DFT results

CaCdOS (P6₃mc) was studied in WC, where its computed smallest direct gap equals 1.613 eV.
Within r²SCAN, NbAl₆ (C2/m) is found to have an elastic Debye temperature of 438.6 K.
Within HSE06, USb (Fm-3m) is found to have a computed band gap of 0.00 eV. When it is measured, the band gap is 0 eV (NaCl type, metallic, no gap).
Sn₈Ge₇Si (P3m1) (+0.5% (112̄0) biaxial strain) was studied in GFN1-xTB (tight binding), where its volume equals 28.6 Å³/atom.
Within LDA, alpha-Co (P6₃/mmc) (AFM ↑↑↓↓) is found to have a computed band gap of 0.00 eV. Measurements on Co (P63/mmc) find a band gap of 0 eV (a metal, no gap).
Sb₂Ga₂SSe₅ (P3̄m1) (+1% [112̄0] uniaxial strain) was studied in HSE06+D3(BJ), where its computed band gap equals 0.00 eV.
Within PET-OMat-S (machine-learned potential), CoRuAs₂ (P2₁/m) is found to have a lowest optical phonon at the zone centre (negative if imaginary) of 110.3 cm⁻¹.
Within PET-OMat-S (machine-learned potential), Sc2Co3Si (P63/mmc) is found to have an elastic constant C44 of 48.65 GPa, a Poisson's ratio (Hill average) of 0.304, a longitudinal speed of sound in a polycrystal of 6.288 km/s, a transverse speed of sound in a polycrystal of 3.337 km/s and an elastic Debye temperature of 464.9 K.
La5CoSn (P4/mmm) (-2.4% biaxial strain in the (001) plane) was studied in GGA-PBEsol, where its volume equals 27.3 Å³/atom.
WNi₄Al₃ (I4/mmm) was studied in GGA-PBEsol (remark: without LO-TO splitting), where its highest zone-center phonon equals 372 cm-1.
Hf₄TiCr (Amm2) was studied in r2SCAN+rVV10, where its computed band gap equals 0.00 eV.
Within HSE06, Ag₅Li₃ (P4/mmm) (at a pressure of 6 GPa) is found to have a density of states within about 0.2 eV of the Fermi level of 0.251 states/eV per atom.
ScAgAlSn (Pmmm) was studied in HSE12s (remark: without LO-TO splitting), where its highest zone-center phonon equals 263 cm-1.
Sc₃Ga₂Al₂N₇ (R3m) (+1.2% [112̄0] uniaxial strain) was studied in r2SCAN+D3(BJ)-ATM, where its computed smallest direct gap equals 1.709 eV.
Within r²SCAN, BaSnHf₂O₆ (Fm3̄m) is found to have a computed smallest direct gap of 3.226 eV.
Within r²SCAN, Sr4Zn8SnGeSi6 (I-42m) (at 2.5 GPa) is found to have a density of states within about 0.4 eV of the Fermi level of 0.163 states/eV per atom.
Within MS0, Hf₂Ir₂Co₂InAl (P4̄m2) is found to have a density of states within about 0.2 eV of the Fermi level of 0.258 states/eV per atom, a spin polarisation near the Fermi level of 96.30 % and a largest spin moment on one atom of 1.369 μB.
Ba₃Al₂O₆ (I4/mmm) was studied in AM05 (remark: doubtful), where its electron effective mass equals 1.03 m_e.
NbGeSi2O8 (Pm) was studied in MACE-MPA-0 (machine-learned potential), where its lowest optical phonon at the zone centre (negative if imaginary) equals 138.1 cm⁻¹.
Within MEAM (force field), MnFeNi₆ (P4/mmm) is found to have an elastic constant C44 of 101.0 GPa, a Poisson's ratio (Hill average) of 0.302, a longitudinal speed of sound in a polycrystal of 5.829 km/s, a transverse speed of sound in a polycrystal of 3.102 km/s and an elastic Debye temperature of 460.4 K.
Pb₃SnS₄ (C2/c) (-1.5% strain along [001], no Poisson relaxation) was studied in HSE06, where its computed band gap equals 0.36 eV.
Ti₄GeN₂ (Cmcm) (+1.5% [100] uniaxial strain) was studied in PET-OMat-S (machine-learned potential), where its volume equals 12.5 Å³/atom.
Sn₃S₂Se₂Te₂ (P3m1) (ordered, space group P3m1, 33% unlike pairs) was studied in rev-vdW-DF2, where its computed band gap equals 0.00 eV.
Within PET-OMat-S (machine-learned potential), NbAg₃ (P4/nmm) (-1.5% [001] uniaxial strain) is found to have an energy relative to the unstrained cell of 0.896 meV/atom and a uniaxial stress, positive in tension of -0.975 GPa.